Computed values

AgGa₂S₃Br (Cm) was studied in SCAN, where its calculated E_g^dir equals 1.725 eV.
Within DFT (r2SCAN), LiLa₂AgO₂Se₂ (P4̄m2) is found to have a calculated E_g^dir of 2.500 eV.
Cs2KInH4 (Cm) was studied in M08-SO, where its calculated E_g^dir equals 3.521 eV.
Within rev-vdW-DF2, LiCd₂GaS₄ (I4̄) (+1.5% biaxial strain in the (001) plane) is found to have a calculated E_g^dir of 1.752 eV.
Within LMBJ, HfSn₂S₆ (C2/m) is found to have a calculated E_g^dir of 1.958 eV.
RbLiCdSe₂ (I4̄m2) was studied in DD-RSH-CAM, where its calculated E_g^dir equals 3.052 eV.
Within DSH, Be₂Zn₂STe₃ (R3m) is found to have a calculated E_g^dir of 2.184 eV.
Within evGW@r2SCAN, Ag₃AsS₄ (I4̄2m) is found to have a calculated E_g^dir of 1.676 eV.
In₆AlSb₇ (R3) was studied in GW (G0W0@r2SCAN), where its calculated E_g^dir equals 0.526 eV.
Within vdW-DF3-opt2, K₃VTe₄ (I4̄3m) is found to have a calculated E_g^dir of 0.454 eV.
Within DFT (LDA), r-BN (R3m) (at 4.5 GPa) is found to have a calculated E_g^dir of 4.629 eV. As measured, BN (hexagonal (h-BN), P63/mmc) has a smallest direct gap of 6.45 eV (film, doped, 300 K, photocurrent excitation spectroscopy).
Zn₂GeO₄ (R3̄) (-2% uniaxial strain along [0001]) was studied in hybrid DFT (HSE06), where its calculated E_g^dir equals 4.053 eV, its energy relative to the unstrained structure equals 3.012 meV atom⁻¹ and its stress along the uniaxial loading direction (positive for tension) equals -3.598 GPa. In experiments on unstrained Zn2GeO4 (R-3), the band gap is 4.68 eV.
AgBC₄PN₃ (R3m) (+2.4% uniaxial strain along [11-20], other dimensions held) was studied in PBE0-1/3, where its calculated E_g^dir equals 6.589 eV.
Within hybrid DFT (HSE06), CdMg₅S₅Se (P3m1) is found to have a calculated E_g^dir of 3.336 eV and a hole conductivity effective mass (directional harmonic mean) of 0.730 m_0.
Li₈Se₃SO₁₆ (P2) was studied in GW (G0W0@r2SCAN), where its calculated E_g^dir equals 7.597 eV and its optical transition energy (median) equals 14.55 eV.
ordered GaTe₀.₅Se₀.₅ (P3̄m1) (at 8 GPa) was studied in HSE12s, where its calculated E_g^dir equals 1.406 eV. Experiment gives GaTe0.5Se0.5 (alloy, monoclinic, C2/m) a band gap of 1.8 eV (nanostructure, photoluminescence).
Ba₄AgYO₆ (Cmcm) (at 20 GPa) was studied in B3LYP, where its calculated E_g^dir equals 2.801 eV.
Within DFT (LDA), BaTiAs₂O₈ (P3̄) (+1.5% biaxial strain in the (0001) plane) is found to have a calculated E_g^dir of 3.001 eV.
Within hybrid DFT (HSE06), AgCuHgSnS₄ (I4̄) is found to have a calculated E_g^dir of 0.778 eV.
Within LDA (VWN), CaTaNO₂ (P4/mmm) is found to have a calculated E_g^dir of 0.308 eV. When CaTaNO2 (orthorhombic perovskite, Pnma) is measured, the band gap is 2.4 eV (powder, diffuse reflectance).
Rb4Te3Se (Pm) (-1.5% biaxial strain in the (001) plane) was studied in hybrid DFT (HSE06), where its calculated E_g^dir equals 1.695 eV, its hole conductivity effective mass (directional harmonic mean) equals 0.656 m_0, its energy relative to the unstrained structure equals 1.231 meV atom⁻¹ and its average of the two in-plane principal stresses (tension taken as positive) equals -0.337 GPa.
YLuIn₂O₆ (P3̄m1) was studied in CAM-B3LYP, where its calculated E_g^dir equals 6.800 eV.
TiMnRhGe (F4̄3m) was studied in BLYP (remark: doubtful: the gap is so narrow that the bands may be crossed or inverted), where its calculated E_g^dir equals 0.123 eV.
Si10H16O5 (P1) (at 2 GPa) was studied in r2SCAN+SOC, where its calculated E_g^dir equals 3.433 eV.